We ran HSE06 on Au3Ag6Sn2Bi (P3m1) and found that its average DOS within approximately ±0.4 eV of the Fermi level is 0.269 states/eV per atom. We ran r²SCAN+SOC on Mo4ZrN4 (I4/m) and found that its atomic volume is 11.1 Å³/atom. When ordered Mg0.5Hg0.5Te (C2/c) is calculated with MACE-MPA-0+D3(BJ) (machine-learned potential), the atomic volume is 29.6 Å³/atom. When Al2PN (Amm2) is calculated with rev-vdW-DF2, the extinction coefficient k at 193 nm is 2.811. When PdIn5 (P4/mmm) (+1.5% [110] uniaxial strain) is calculated with LDA, the computed band-gap energy is 0.00 eV. We ran MACE-MPA-0 (machine-learned potential) on Mn3Fe3Ga2 (Pmmm) and found that its arithmetic mean of the Voigt and Reuss shear moduli is 50.00 GPa, its Young's modulus (Voigt–Reuss–Hill average) is 132.9 GPa, its νH is 0.329, its polycrystalline longitudinal elastic wave velocity vl is 5.024 km s⁻¹, its isotropic aggregate VS is 2.538 km s⁻¹ and its Debye characteristic temperature from elastic data is 363.9 K. We ran r2SCAN on Hf2MgSi2 (Immm) and found that its atomic volume is 17.4 Å³/atom. When SrSnSb2O8 (C2/m) is calculated with HSE06, the CBM effective mass is 0.39 m₀. When YVS4 (I4_1/a) is calculated with HSE06, the E_f is -1.23 eV per atom. Measurements on unstrained Co0.25Pt0.75 (Pm-3m) find a saturation moment per atom of 0.7 μB. When L12 CoPt3 (+0.75% [110] uniaxial strain) is calculated with PBEsol (remark: doubtful), the net magnetization is 0.71 μB/atom. We ran mBEEF on Pt2Cu7 (P-31m) (remark: doubtful: it includes the strain energy of another functional's geometry) and found that its E_f is -0.09 eV per atom. We ran r2SCAN on Pt2Mg3 (P-3m1) and found that its stiffness matrix element C33 is 175.2 GPa, its stiffness matrix element C44 is 40.08 GPa, its νH is 0.310, its polycrystalline longitudinal elastic wave velocity vl is 4.224 km s⁻¹, its isotropic aggregate VS is 2.215 km s⁻¹ and its Debye characteristic temperature from elastic data is 279.7 K. When Mn2InGa (P4/mmm) is calculated with PBEsol+SOC, the net magnetization is 1.31 μB/atom. When H2V2O5 (C2/m) (+1.2% isotropic strain within the (001) plane) is calculated with r2SCAN, the average DOS within approximately ±0.2 eV of the Fermi level is 0.228 states/eV per atom, the DOS spin polarization near EF is 100 %, the largest local spin magnetic moment μ_spin is 1.078 Bohr magnetons, the E(ε) − E(0) is 1.769 meV/atom and the mean in-plane stress σ∥ (positive = tensile) is 2.831 GPa. When V5MnSi2 (P-4m2) is calculated with PET-MAD-S 1.6 (machine-learned potential), the atomic volume is 12.4 Å³/atom. When NbAu4 (I4/mmm) is calculated with r2SCAN, the average DOS within approximately ±0.2 eV of the Fermi level is 0.467 states/eV per atom. We ran r2SCAN on Cd3SnSeTe3 (R3m) and found that its mass density is 6.866 g cm⁻³, its average nearest-neighbor distance is 2.995 Å, its unit cell dimension a is 4.293 Å and its average Cd-site bond length (6 nearest neighbors) is 3.016 Å. We ran LDA on Sc3CoIn2 (P4/mmm) and found that its net magnetization is 0.00 μB/atom. When Se (rhombohedral, R-3) at ambient pressure is measured, a = 11.4 Å (X-ray diffraction). When rhombohedral Se (R-3) (at 4.5 GPa) is calculated with HSE06+D3 (remark: doubtful: two programs disagree under rev-vdW-DF2), the unit cell dimension a is 10.84 Å, the average nearest-neighbor distance is 2.349 Å, the smallest first-neighbour distance of selenium is 2.349 Å and the longest Se–X distance (X = first-shell neighbor) is 2.349 Å. We ran HISS on BaAuCu2 (R-3m) and found that its average DOS within approximately ±0.2 eV of the Fermi level is 0.371 states/eV per atom and its ⟨vF⟩ is 6.835 10⁵ m/s. We ran LDA (VWN) on Ti7Te (Fm-3m) (at 9 GPa) and found that its average DOS within approximately ±0.2 eV of the Fermi level is 1.302 states/eV per atom. We ran HSE06 on ordered CdS0.8Te0.2 (I-4) and found that its atomic volume is 27.3 Å³/atom. Experimentally, CuFeS2 (chalcopyrite, I-42d) has an ordered moment of 3.9 μB (for Fe). When CuFeS2 (I-4) is calculated with HSE06, the largest local spin magnetic moment μ_spin is 3.606 Bohr magnetons. We ran LDA on TmCd3 (Pm-3m) and found that its net magnetization is 0.31 μB/atom.